Simulation summary

Ba$_{2}$RuAgC in P4/mmm
functional: DFT-r2SCAN
theoretical band-gap energy: 0.00 eV

Na$_{6}$B$_{2}$AsP$_{3}$ in R3
functional: DFT-HSE06
theoretical band-gap energy: 2.38 eV

CoNi$_{2}$Ga in P4/mmm
functional: DFT-PBEsol
theoretical band-gap energy: 0.00 eV

SrCa$_{4}$CdSe$_{6}$ in C2/m, -3.6% biaxial strain in the (010) plane
functional: r2SCAN0
theoretical band-gap energy: 3.83 eV

Ir$_{2}$ZnGa in P4/mmm, on the lattice of Ir2ZnAl
functional: DFT-HSE06
theoretical band-gap energy: 0.00 eV

ordered In$_{0.2}$Al$_{0.8}$P$_{0.6}$As$_{0.4}$ in Imm2, -1.2% biaxial strain in the (001) plane
functional: DFT-r2SCAN
theoretical band-gap energy: 1.74 eV

MgPb$_{2}$SnS$_{4}$ in C2/m
functional: DFT-HSE06
theoretical band-gap energy: 0.75 eV

Mo$_{4}$Ru in I4/m
functional: HISS
theoretical band-gap energy: 0.00 eV

LaNiCuSi in P-6m2
functional: DFT-HSE06
theoretical band-gap energy: 0.00 eV

MgHg3SeTe3 in R3m
functional: DFT-PBEsol
theoretical band-gap energy: 0.00 eV

GaAl$_{2}$P$_{2}$As in I-4m2, +4.5% biaxial strain in the (001) plane, other dimensions held
functional: DFT (LDA)
theoretical band-gap energy: 1.12 eV

CaHgBr$_{2}$ in R-3m
functional: HISS
theoretical band-gap energy: 3.89 eV

Ni2In3 in P-3m1
functional: vdW-DF2
theoretical band-gap energy: 0.00 eV

low cristobalite (silica)
functional: DFT-HSE06
theoretical band-gap energy: 7.40 eV
measured: SiO2 (amorphous, fused silica): band gap = 8.9 eV

SbAsTeSe2 in Cm
functional: HSE06+D3(BJ)
theoretical band-gap energy: 0.76 eV

NaBaSrO$_{6}$I in F-43m
functional: r2SCANh+SOC
theoretical band-gap energy: 4.43 eV

BiSb$_{3}$S$_{4}$TeSe in Cm
functional: evGW0@r2SCAN
theoretical band-gap energy: 0.93 eV

VWCN in R-3m
functional: PBEsol+DMFT
theoretical band-gap energy: 0.00 eV

Ta$_{2}$Li in P2$_{1}$/m, at 20 GPa
functional: DFT-HSE06
theoretical band-gap energy: 0.00 eV

Pt$_{2}$NiSi$_{6}$ in P-3m1
functional: DFT-PBEsol
theoretical band-gap energy: 0.00 eV

rhombohedral germanium telluride
functional: evGW0@PBEsol
theoretical band-gap energy: 0.84 eV
measured: optical gap = 0.8 eV (crystalline, approximate absorption edge, probably Burstein-shifted above the true gap)

Ti5Ge in Cmmm
functional: DFT-PBEsol
theoretical band-gap energy: 0.00 eV

BaCdCu$_{2}$Zn in I-4m2, on the lattice of BaCdAu2Zn
functional: DFT-r2SCAN
theoretical band-gap energy: 0.00 eV

Bi$_{2}$TeSe$_{2}$ in C2/m
functional: DD-r2SCANH
theoretical band-gap energy: 0.79 eV
measured: Bi2TeSe2 (alloy, R-3m): band gap = 0.25 eV (ARPES at 10-80 K)

SrTeO4 in R-3m
functional: GW (G0W0 from HSE06)
theoretical band-gap energy: 1.76 eV

Hg$_{3}$In$_{3}$As$_{2}$PSe$_{3}$ in Cm
functional: optPBE-vdW
theoretical band-gap energy: 0.00 eV

ScGaAl2N4 in Cm, -3% uniaxial strain along [001]
functional: DFT-HSE06
theoretical band-gap energy: 4.44 eV

PbSi$_{2}$Ge$_{2}$ in Cm
functional: DFT-HSE06
remark: doubtful
theoretical band-gap energy: 0.23 eV

CsRbLiRhBr$_{6}$ in P3m1
functional: DD-r2SCANH+SOC
theoretical band-gap energy: 4.45 eV

L10 CoPt in P4/mmm, +2% uniaxial strain along [001]
functional: optB88-vdW
theoretical band-gap energy: 0.00 eV
measured: unstrained CoPt (phase not stated): band gap = 0 eV (metallic, no gap)

mercury(II) molybdate (HgMoO$_{4}$) in C2/c, +2.4% biaxial strain in the (100) plane, other dimensions held
functional: DFT-HSE06
theoretical band-gap energy: 3.61 eV

tin telluride (SnTe) in R-3m
functional: DFT-HSE06
theoretical band-gap energy: 0.00 eV
measured: SnTe (NaCl type, Fm-3m): band gap = 0.18 eV (at L)